tetragonal WTa2Si2 (P4/mbm)
functional: r2SCAN+SOC
energy of formation: -0.45 eV per atom

monoclinic ordered Si0.25Ge0.75Cl2 (Pm)
functional: rVV10
hole mass (harmonic mean over directions): 0.423 m_e
shear modulus (Hill average): 7.33 GPa
Young's modulus (Hill average): 18.29 GPa
highest zone-centre vibration of the computed cell: 560.9 cm⁻¹
energy of mixing from SiCl2 and GeCl2 in the Pnma structure: 3.400 meV/atom
Poisson's ratio (Hill average): 0.248

Ag2In (Fd-3m)
functional: PBEsol
density of states within about 0.2 eV of the Fermi level: 0.338 states/eV per atom

rhombohedral SbGaSSe2 (R3m)
functional: LDA
calculated smallest direct gap: 0.721 eV

triclinic InNa3I5Cl (P1)
functional: r2SCAN
mean electron mass: 0.65 electron masses

rhombohedral RbS3Br (R3m)
functional: PBEsol
energy of formation: -0.37 eV per atom

rhombohedral Ni4CaO8 (R-3m), under biaxial strain of +1.5% in the (0001) plane
functional: PBEsol
lowest optical phonon at the zone centre (negative if imaginary): 139.3 cm⁻¹

Ba2SrMg2As4 (C2/m)
functional: HSE06
calculated band gap: 0.50 eV

rhombohedral InAgSe2 (R-3m), under biaxial strain of -0.75% in the (11-20) plane
functional: optB88-vdW
density of states within about 0.2 eV of the Fermi level: 0.340 states/eV per atom
mean Fermi velocity: 4.064 10⁵ m/s

tetragonal NiTi2 (I4/mmm), (001)-plane biaxial strain: +2.4%, cell clamped out of plane
functional: r2SCAN+rVV10
density of states within about 0.2 eV of the Fermi level: 0.722 states/eV per atom
mean Fermi velocity: 3.657 10⁵ m/s
energy relative to the unstrained cell: 17.28 meV/atom
mean in-plane stress, positive in tension: 7.707 GPa

orthorhombic ordered K0.5Rb0.5AgO2 (Amm2)
functional: r2SCAN+D4
highest zone-centre vibration of the computed cell: 597.7 cm⁻¹
energy of mixing from RbAgO2 and KAgO2 in the Cmcm structure: 6.421 meV/atom

Hg4ZnSe2Te3 (Imm2)
functional: Stillinger-Weber (force field)
remark: without LO-TO splitting
top optical phonon: 289 cm⁻¹

D019 Fe3Sn (P63/mmc)
functional: HSE12s
remark: doubtful: the cells may be in different spin or electronic states, so their differences needn't come from the stated change
density of states within about 0.2 eV of the Fermi level: 0.367 states/eV per atom
spin polarisation near the Fermi level: -42.11 %
largest spin moment on one atom: 3.296 μB
expt.: ordered moment 2.27 μB (D0_19, for Fe, 77 K)

orthorhombic ordered SnSe0.5S0.25Te0.25 (Cmmm)
functional: SevenNet-l3i5 (machine-learned potential)
bulk modulus: 48 GPa

orthorhombic B2NP (Pmn21), under an applied pressure of 9 GPa
functional: HSE06
calculated band gap: 1.10 eV

chalcopyrite MgSiP2, under +1.5% shear between [100] and [001]
functional: HSE06
calculated smallest direct gap: 1.983 eV
expt.: unstrained MgSiP2 (I-42d): band gap 2.2 eV

monoclinic WMoOF8 (Cm)
functional: TM
remark: doubtful: it includes the strain energy of another functional's geometry
energy of formation: -2.42 eV per atom

monoclinic BiAlSe2 (C2/c), lattice parameters set to AlBiS2 values
functional: SCAN+rVV10
density of states within about 0.4 eV of the Fermi level: 0.112 states/eV per atom

tetragonal InAu2SnSb2 (P-4m2)
functional: r2SCAN
remark: doubtful
density of states within about 0.2 eV of the Fermi level: 0.485 states/eV per atom

cubic NaRbS (F-43m)
functional: PBEsol
volume: 31.3 Å³ per atom
expt.: NaRbS (P4/nmm): volume 27.78 Å³/atom (diffraction)

cubic PtAuTiMg (F-43m)
functional: PBEsol+DMFT
largest lasting moment of a d shell in the paramagnet: 0.250 μB
largest instantaneous moment of a d shell: 1.644 μB
mass enhancement of the quasiparticles: 1.187

MoRu2Ni (P-6m2), at 3 GPa
functional: r2SCAN+rVV10
density of states within about 0.2 eV of the Fermi level: 1.232 states/eV per atom
mean Fermi velocity: 3.286 10⁵ m/s

MgCd2HgS4 (I-42m), -0.5% biaxial strain in the (001) plane
functional: PBEsol
calculated band gap: 1.14 eV

monoclinic Ba2SiO4 (P21/m)
functional: OFR2
volume: 17.0 Å³ per atom
expt.: Ba2SiO4 (Pnma): volume 15.84 Å³/atom (diffraction)

tetragonal Pd5InAs (P4/mmm)
functional: HSE06
calculated band gap: 0.00 eV

cubic CrMoV2 (F-43m), under biaxial strain of +3% in the (001) plane
functional: MS1
density of states within about 0.2 eV of the Fermi level: 0.928 states/eV per atom
mean Fermi velocity: 4.638 10⁵ m/s
energy relative to the unstrained cell: 29.15 meV/atom
mean in-plane stress, positive in tension: 11.09 GPa

cubic CuPd2Zn (Fm-3m), under biaxial strain of -1.6% in the (110) plane
functional: r2SCAN+SOC
volume: 13.3 Å³ per atom

orthorhombic TaHfN (Pmn21)
functional: r2SCAN
resistivity at 300 K: 25.4 μΩ cm

trigonal MoTiS2Te2 (P3m1)
functional: r2SCAN+D3(BJ)
remark: without LO-TO splitting
top optical phonon: 402 cm⁻¹

P-AlTi3C, under biaxial strain of +1.2% in the (001) plane
functional: r2SCAN
volume: 14.7 Å³ per atom

Sc5Al3N8 (P4mm)
functional: HSE06
calculated smallest direct gap: 1.273 eV

SiCl4 (I-43m)
functional: rev-vdW-DF2
lowest optical phonon at the zone centre (negative if imaginary): 39.42 cm⁻¹